| Crystal | Symmetry | System | Method | Remark | Result | expt. |
|---|---|---|---|---|---|---|
| orthorhombic Li₃Au₂F₅ | Immm, #71 | - | PET-MAD-S 1.6 (machine-learned potential) | doubtful: it relaxed to a cell whose proportions differ from the given one's by over 8% | heat of formation -2.1 eV atom⁻¹ | - |
| Mo | - | (111)-oriented slab, about 8 Å thick, with Nb for the outermost Mo | DFT-PBEsol | - | density of electronic states g(E) within roughly 0.2 eV on either side of the Fermi level 0.835 states/eV per atom | - |
| clausthalite (PbSe) | - | - | DFT-PBEsol | - | V/N 28 A^3/atom | volume 28.67 Å³/atom (298 K, diffraction) |
| trigonal ordered Al₀.₈₇₅In₀.₁₂₅N | P3m1, #156 | - | DFT-PBEsol | - | calculated band gap 3.1 eV | - |